* tetragonal Y-Cu-In compound YCuIn₃ (I4mm): r2SCAN meta-GGA theoretical electronic band gap 0.00 eV
* rhombohedral Y₂SSe₂ (R3̄m), using the Bi₂SSe₂ cell parameters: HSE06+D3 theoretical electronic band gap 2.60 eV
* MgLiVO4 (Cmcm), at 2.5 GPa: HSE06 hybrid DFT theoretical electronic band gap 5.20 eV; vs experiment: MgLiVO4 (Cmcm) at ambient pressure: band gap = 3.43 eV (powder, UV-Vis diffuse reflectance)
* tetragonal lithium strontium arsenide LiSrAs (P4/nmm), using the LiSrP cell parameters: HSE06 hybrid DFT theoretical electronic band gap 1.28 eV
* orthorhombic Ag-Zn-In compound AgZnIn₂ (Amm2): mBEEF theoretical electronic band gap 0.00 eV
* rhombohedral strontium hafnium fluoride SrHfF₆ (R3̄m): r²SCAN0 theoretical electronic band gap 10.21 eV
* cubic Be-Ir-In compound Be₄IrIn (F4̄3m), using the Be₄IrAl cell parameters: HSE06 hybrid DFT theoretical electronic band gap 0.59 eV
* orthorhombic calcium magnesium dioxide (CaMgO₂) (Pmmn), +0.8% (001) biaxial strain: DD-RSH-CAM theoretical electronic band gap 7.47 eV
* CaLaRuCu (Amm2): HSE06 hybrid DFT theoretical electronic band gap 0.00 eV
* Nb3Co2Ga3 (P-62m): r2SCAN meta-GGA theoretical electronic band gap 0.00 eV
* Ni4InGe3 (Im-3m), on the lattice of Ni4AlGe3: PBEsol+DMFT theoretical electronic band gap 0.00 eV
* Y2W2O9 (P-1): HSE06 hybrid DFT theoretical electronic band gap 4.44 eV
* tetragonal La-Li-Ag compound LaLi₄Ag₂ (I4/mmm): HSE06 hybrid DFT theoretical electronic band gap 0.00 eV
* SiO2 (I-42d), +2% uniaxial strain along [110]: HISS theoretical electronic band gap 8.43 eV; vs experiment: unstrained SiO2 (phase not stated): band gap = 9.0 eV (300 K)
* cubic Ru-Au compound RuAu₃ (Pm3̄m): r²SCAN+rVV10 theoretical electronic band gap 0.00 eV
* monoclinic ordered Sc₀.₅In₀.₅WN₃ (Pm): HSE06 hybrid DFT theoretical electronic band gap 2.42 eV
* cubic Hf-Pd compound HfPd₃ (Pm3̄m): r²SCAN+rVV10 theoretical electronic band gap 0.00 eV
* Sr4TeSe3 (R-3m): HSE06 hybrid DFT theoretical electronic band gap 2.55 eV
* Cs2H2FCl3 (Fmm2), -1.2% uniaxial strain along [100]: MN12-L theoretical electronic band gap 4.23 eV
* Sr2AuAs (R3m): evGW0@r²SCAN theoretical electronic band gap 0.81 eV
* rhombohedral potassium copper phosphide K₃Cu₃P₂ (R3̄m): DFT-LDA theoretical electronic band gap 1.14 eV
* tetragonal Ti-Mo-Ga compound Ti₂MoGa (P4/mmm): HSE06 hybrid DFT theoretical electronic band gap 0.00 eV
* rhombohedral cadmium tin telluride CdSnTe₂ (R3̄m), using the PbSnTe₂ cell parameters: HSE06 hybrid DFT theoretical electronic band gap 0.00 eV
* tetragonal zirconium scandium vanadium germanide Zr₃ScV₄Ge₄ (I4mm): SOGGA theoretical electronic band gap 0.00 eV
* Al5P3Sb2 (I-4m2): HSE06 hybrid DFT theoretical electronic band gap 1.37 eV
* TaWCr2 (Fm-3m): LAK theoretical electronic band gap 0.00 eV
* rhombohedral ordered Cs₀.₅K₀.₅H (R3m), using the CsRbH₂ cell parameters: B3LYP theoretical electronic band gap 4.10 eV
* cubic nickel zirconium fluoride NiZrF₆ (Fm3̄m), +1.5% (001) biaxial strain, out-of-plane dimension fixed: HSE06 hybrid DFT theoretical electronic band gap 6.27 eV
* TaNbMn (Imma): HSE06 hybrid DFT theoretical electronic band gap 0.00 eV
* W (Pm-3n), +1.2% biaxial strain in the (110) plane: DFT-LDA theoretical electronic band gap 0.00 eV; vs experiment: unstrained W (β, Pm-3n): band gap = 0 eV (a metal, no gap)
* tetragonal B₂PAs (P4̄m2): WC theoretical electronic band gap 1.04 eV
* trigonal ordered Cs₀.₅Na₀.₅MgSb (P3̄m1), using the CsNaCd₂Sb₂ cell parameters: DFT (PBEsol) theoretical electronic band gap 1.00 eV